First-principles data

HSEsol run on Ba2ZrTiO6 in Amm2 finished: calculated minimum direct band gap = 4.652 eV
DFT-PBE run on IrRh in P4/mmm, ε_biax = -0.75% in the (001) plane finished: lattice parameter along the a axis = 2.698 angstrom, lattice constant c = 3.880 angstrom, density ρ = 17.34 g/cm³, average distance from each atom to its closest neighbor = 2.698 angstrom, minimum distance from Ir to its nearest neighbors = 2.698 angstrom, maximum first-shell bond length around iridium = 2.721 angstrom
r2SCAN+rVV10 run on In6TeS5, sheet, +0.75% uniaxial strain along a shortest lattice vector (remark: doubtful) finished: ionisation energy = 6.56 eV
PBE+D3(BJ) run on MnBi2Se2Te2 in R3m, ε_biax = +2% in the (0001) plane finished: average volume per atom = 28.3 Å³ per atom
PBE0 run on Sr2HfSnO6 in I4/m finished: calculated bandgap = 6.60 eV
DFT-PBE run on Re3Fe3Pd2 in Amm2 finished: magnetic moment = 0.52 μ_B/atom
DFT-PBE run on cubic SrSnO3 in Pm-3m, -1% uniaxial strain along [111] finished: electron effective mass m* = 0.18 m_0
DFT-PBE run on alpha-Ca finished: average volume per atom = 42.2 Å³ per atom; vs expt.: volume 43.93 Å³/atom (298 K, diffraction)
HSE06@PBE run on WMoO6, sheet, +3% biaxial strain in its plane (remark: doubtful) finished: ionisation energy = 10.11 eV
PW91 run on R-Nb2O5 in C2/m, -1% uniaxial deformation along [100] finished: electron effective mass m* = 0.71 m_0; vs expt.: Nb2O5 (α): electron mass 4 m_e (oxygen-deficient, n-type, Seebeck effect)
optB88-vdW run on SnGe3S2Se2 in Pm, ε_biax = +0.8% in the (001) plane finished: average volume per atom = 25.1 Å³ per atom
MACE-MPA-0 (machine-learned potential) run on ZnAl2S4 in Fd-3m finished: average volume per atom = 18.4 Å³ per atom; vs expt.: volume 17.88 Å³/atom (diffraction)
DFT-r2SCAN run on MoRuN2 in P3m1, at 10 GPa finished: dilatation ΔV/V = -3.318 %
MACE-MPA-0+D3(BJ) (machine-learned potential) run on AgH2N in P4_2/ncm finished: formation energy per atom = 0.08 eV per atom
DFT-r2SCAN run on CaHgOS in P63mc (remark: without LO-TO splitting) finished: maximum zone-center phonon frequency (no LO-TO splitting) = 528 cm^-1
PW91 run on spinel Co3O4, ε_biax = +2.4% in the (111) plane finished: calculated bandgap = 0.24 eV
DFT-PBE run on MgZnO2 in P3m1, ordered, space group P3m1, 33% unlike pairs finished: average volume per atom = 12.3 Å³ per atom
DFT-PBE run on Hf3Ti6Cr4Ni in P6_3/mmc finished: magnetic moment = 0.00 μ_B/atom
DFT-PBEsol run on TiTaSi2 in R-3m, ε_biax = +2% in the (0001) plane finished: calculated bandgap = 0.00 eV
MACE-MPA-0 (machine-learned potential) run on monoclinic HfO2 in P21/c finished: average volume per atom = 11.8 Å³ per atom; vs expt.: volume 11.53 Å³/atom (diffraction)
PBE+D4 run on Li3Zn in Fm-3m finished: DOS near E_F (about ±0.2 eV) = 0.455 states/eV per atom, mean Fermi velocity ⟨v_F⟩ = 7.530 10⁵ m/s, G_Hill = 9.66 GPa, isotropic Young's modulus in the Voigt–Reuss–Hill (VRH) scheme = 25.54 GPa, elastic stiffness constant C11 = 27.39 GPa, elastic stiffness constant C12 = 22.25 GPa
PET-OMat-S+D3(BJ) (machine-learned potential) run on CdZnP2S6 in C2, +1% biaxial strain in the (001) plane finished: average volume per atom = 21.0 Å³ per atom
PET-OMat-S (machine-learned potential) run on CdCl2, isolated sheet (remark: without LO-TO splitting) finished: maximum zone-center phonon frequency (no LO-TO splitting) = 217 cm^-1
EAM (force field) run on Ti2Co3Al3 in P-4m2 finished: elastic stiffness constant C44 = 66.43 GPa, Hill-averaged Poisson ratio = 0.346